First-principles data

RS-DDH gives a neutral vacant oxygen site (Va(O)) (site 3 of 3) in Mg3Zn4O7 (space group R3) (28-atom cell) a theoretical widest gap near the Fermi level of 3.945 eV and a theoretical gap between filled and empty levels of 3.945 eV.
SevenNet-l3i5 (machine-learned potential) gives a neutral C vacancy in CoCN2 (space group P63/mmc) (32-atom cell, from the pure elements) a defect formation energy of 0.93 eV.
SevenNet-l3i5 (machine-learned potential) predicts that Co6HfZr2Si6 (space group I4/mmm) has an elastic constant C44 of 66.49 GPa and a Poisson's ratio (Hill average) of 0.353.
HSE06 hybrid DFT gives tin at the germanium position (Sn(Ge)) in Ca4GeSe5 (space group I4) (1 in 4) a theoretical widest gap near the Fermi level of 2.508 eV and a theoretical gap between filled and empty levels of 2.508 eV.
mBEEF predicts that HfTi4MoSi4 (space group P4/m) has a volume of 15.1 Å³/atom.
PET-MAD-S 1.6 (machine-learned potential) predicts that boron at the silicon position (B(Si)) (site 4 of 4) in PtSi4P4 (space group P1) (1 in 16) has a substitution energy of 0.15 eV.
DFT (PBEsol) gives Nb substituting for V in Ta2V3Mo (space group R-3m) (1 in 12) a substitution energy of 0.59 eV.
DFT-LDA predicts that the (11-20) surface of Pb3Sn2Se5 (space group R-3m) (4.3 Å film) has an electron affinity of 3.67 eV.
HSE06 hybrid DFT gives the NiAs-type TiS (11-20) surface (8.0 Å film) a work function of 3.57 eV.
HSE06 hybrid DFT predicts that a neutral H vacancy in LiCa2TcH6 (space group Fm-3m) (40-atom cell) has a mean outward shift of the defect site's first shell of neighbours of -0.005 Å and a largest shift of a host atom of 0.035 Å.
DFT (PBEsol) predicts that Mo substituting for Mg in wolframite-type MgWO4 (space group P2/c) (1 in 4) (remark: doubtful: the moment doesn't fit the electron count, so bands are partly filled on this k-mesh) has a net spin moment of the cell of 3.544 μB and a largest spin moment on one atom of 1.552 μB.
DFT-LDA gives Mg2Cd2STe3 (space group P1) a theoretical widest gap near the Fermi level of 0.965 eV and a theoretical gap between filled and empty levels of 0.965 eV.
PET-OMAD-S (machine-learned potential) predicts that Au6Zn8Ga (space group R-3) has an elastic constant C44 of 23.88 GPa, a Poisson's ratio (Hill average) of 0.383, a longitudinal speed of sound in a polycrystal of 3.544 km/s, a transverse speed of sound in a polycrystal of 1.546 km/s and an elastic Debye temperature of 202.3 K.
r2SCAN+SOC predicts that the PdCuZnAl (110) surface (space group F-43m) (10.6 Å film) has a work function of 4.81 eV.
r2SCAN meta-GGA predicts that TiW2NbO8 (space group Cmm2) has a lattice constant a of 6.750 Å, a lattice constant b of 6.874 Å, a lattice constant c of 5.759 Å, a density of 7.910 g/cm³, a mean distance to the nearest neighbour of 1.953 Å and a shortest distance between two atoms of 1.914 Å.
PET-MAD-S 1.6 (machine-learned potential) predicts that CaTi2N3 (space group Immm) has a bulk modulus of 160 GPa.
DFT (PBEsol) predicts that the CdZn4S4Se (100) surface (space group I-4m2) (5.8 Å film) has an ionization energy of 5.73 eV.
r2SCAN meta-GGA predicts that Ba2SrMnO6 (space group Fm-3m) has a density of states within about 0.4 eV of the Fermi level of 0.742 states/eV per atom, a spin polarisation near the Fermi level of 81.49 % and a largest spin moment on one atom of 2.053 μB.
MACE-MPA-0 (machine-learned potential) predicts that Li2GeZrSe4 (space group P2/m) has a shear modulus (Hill average) of 24.71 GPa, a Young's modulus (Hill average) of 61.86 GPa and a Poisson's ratio (Hill average) of 0.252.
GLLB-SC gives ordered ZnTe0.375Se0.625 (space group Cm) a hole mass (harmonic mean over directions) of 0.395 m_e.
HSE06 hybrid DFT predicts that cobalt at the tantalum position (Co(Ta)) in TaSi2 (space group P3212) (1 in 9) has a density of states within about 0.4 eV of the Fermi level of 0.236 states/eV per atom.
DFT (PBEsol) predicts that B2 ScZn has a volume of 18.0 Å³/atom. As measured, ScZn (Pm-3m) has a volume of 18.80 Å³/atom (diffraction).
HSE06 hybrid DFT predicts that Se substituting for P (site 5 of 7) in Ga2Al5P7 (space group R3m) (1 in 21) (remark: doubtful) has a net spin moment of the cell of 0.500 μB and a largest spin moment on one atom of 0.009 μB.
SCAN+rVV10 predicts that the Ti3Mo2Al (101) surface (space group P4/mmm) (12.1 Å film) has a theoretical band gap of 0.00 eV.